Ga4S2SeTe (space group P3m1, trigonal), Si_Ga defect (site 4 of 4), 1 of 16 replaced | vdW-DF-C09 | computed maximum gap around the Fermi energy 0.242 eV | computed electronic gap between occupied and empty levels 0.000 eV
2H-tungsten diselenide (space group P63/mmc, hexagonal), P_Se defect, 1 of 16 replaced | PBE | computed maximum gap around the Fermi energy 0.553 eV | computed electronic gap between occupied and empty levels 0.000 eV [lab value: undoped WSe2 (layer-type, P63/mmc): band gap 1.2 eV]
gold(III) oxide (space group Fdd2, orthorhombic), v_O⁰ defect (2-fold site), supercell of 30 atoms | HSE06@PBE | computed maximum gap around the Fermi energy 1.745 eV | computed electronic gap between occupied and empty levels 1.745 eV
InSSe2Y, Ca_Y defect in a sheet, Ca doping level: 25% | WC (remark: doubtful: the moment doesn't fit the electron count, so bands are partly filled on this k-mesh) | computed maximum gap around the Fermi energy 1.510 eV | computed electronic gap between occupied and empty levels 0.000 eV
Pt3SSe5, Pt_Se⁰ defect (site 3 of 5) in a sheet, supercell of 27 atoms | r2SCAN | computed maximum gap around the Fermi energy 1.537 eV | computed electronic gap between occupied and empty levels 1.537 eV
Mg3Al2O6 (space group R3m) | PBEsol | computed maximum gap around the Fermi energy 3.578 eV | computed electronic gap between occupied and empty levels 3.578 eV
MgZnO2 (space group Pmn21), Al substituting for Mg, under +2% of biaxial strain in the (001) plane ({0001} on the underlying hexagonal axes), 25% Al | PBEsol+D3 | computed maximum gap around the Fermi energy 1.591 eV | computed electronic gap between occupied and empty levels 0.000 eV [lab value: MgZnO2 (alloy, P63mc): band gap 4.5 eV (film)]
C (space group Fd-3m) | HSE06@PBE | computed maximum gap around the Fermi energy 5.242 eV | computed electronic gap between occupied and empty levels 5.242 eV [lab value: band gap 5.5 eV (diamond, bulk)]
α-germanium telluride (space group R3m, rhombohedral), Bi_Te defect, 1 of 16 replaced | PBE | computed maximum gap around the Fermi energy 0.556 eV [lab value: undoped GeTe (R3m): optical gap 0.5 eV]
BaPCl (space group Cc), under -3% of biaxial strain in the (001) plane (on the ordered crystal's own axes) | HSE06@PBE | computed maximum gap around the Fermi energy 1.432 eV | computed electronic gap between occupied and empty levels 1.432 eV
Bi5SbTe9 (space group Cm, monoclinic), v_Te⁰ defect (site 2 of 6), supercell of 30 atoms | LAK | computed maximum gap around the Fermi energy 0.416 eV | computed electronic gap between occupied and empty levels 0.416 eV
LuO6ScY2 (space group P3m1, trigonal) | PBEsol | computed maximum gap around the Fermi energy 3.688 eV | computed electronic gap between occupied and empty levels 3.688 eV
stannite Cu2ZnGeSe4 (space group I-42m), Mg substituting for Cu, 1 in 8 | LDA | computed maximum gap around the Fermi energy 0.389 eV | computed electronic gap between occupied and empty levels 0.000 eV [lab value: undoped Cu2ZnGeSe4 (tetragonal): band gap 1.63 eV]
aluminum nitride (space group R-3m, rhombohedral), v_N⁰ defect, 32-atom supercell at +0.8% (111) epitaxial strain | HSE06 | computed maximum gap around the Fermi energy 3.644 eV | computed electronic gap between occupied and empty levels 0.000 eV | total spin moment per cell 1 μ_B | maximum spin magnetic moment on a single atom 0.036 μ_B [lab value: undoped AlN (wurtzite, P63mc): band gap 6.02 eV (298 K)]
quartz-type germanium dioxide | PBE | computed maximum gap around the Fermi energy 3.460 eV | computed electronic gap between occupied and empty levels 3.460 eV [lab value: band gap 6.6 eV (hexagonal, quartz type)]
CdZnS2 (space group P3m1), neutral S vacancy (next to 1 Cd and 3 Zn), 36-atom cell | HSEsol | computed maximum gap around the Fermi energy 2.321 eV | computed electronic gap between occupied and empty levels 2.321 eV
cesium triiodide (space group Pnma, orthorhombic) | HSEsol (remark: doubtful) | computed maximum gap around the Fermi energy 2.716 eV [lab value: band gap 1.79 eV (single crystal)]
AsGaIn2P2 (space group P3m1, trigonal) | LAK | computed maximum gap around the Fermi energy 1.058 eV | computed electronic gap between occupied and empty levels 1.058 eV
Al2GaInO6 (space group Cm, monoclinic), P_O defect (next to 2 Al, 1 Ga and 1 In), 1 of 18 replaced | PBE+D3 | computed maximum gap around the Fermi energy 1.184 eV | computed electronic gap between occupied and empty levels 0.249 eV
Ba2HfO6Zr (space group P4/mmm, tetragonal), F_i⁰ defect, supercell of 30 atoms | HSE06 | computed maximum gap around the Fermi energy 2.808 eV | computed electronic gap between occupied and empty levels 1.666 eV | total spin moment per cell 1 μ_B | maximum spin magnetic moment on a single atom 0.709 μ_B
BiSb3Te6 (space group Cm, monoclinic) | r2SCAN+D3(BJ) | computed maximum gap around the Fermi energy 0.373 eV | computed electronic gap between occupied and empty levels 0.373 eV [lab value: BiSb3Te6 (alloy, R-3m): band gap 0.17 eV (FTIR absorption edge)]
Ba2O6SnZr (space group P4/mmm, tetragonal), Ba_i⁰ defect, supercell of 30 atoms | r2SCAN | computed maximum gap around the Fermi energy 1.799 eV | computed electronic gap between occupied and empty levels 0.000 eV [lab value: undoped BaZr0.5Sn0.5O3 (alloy, Pm-3m): band gap 4.2 eV (UV-vis diffuse reflectance at room temperature)]
MoO6W (space group P4/n, tetragonal) | HSE06@PBE | computed maximum gap around the Fermi energy 2.497 eV | computed electronic gap between occupied and empty levels 2.497 eV
Cu2GaInO4 (space group P-3m1, trigonal) | HSE06 | computed maximum gap around the Fermi energy 1.786 eV | computed electronic gap between occupied and empty levels 1.786 eV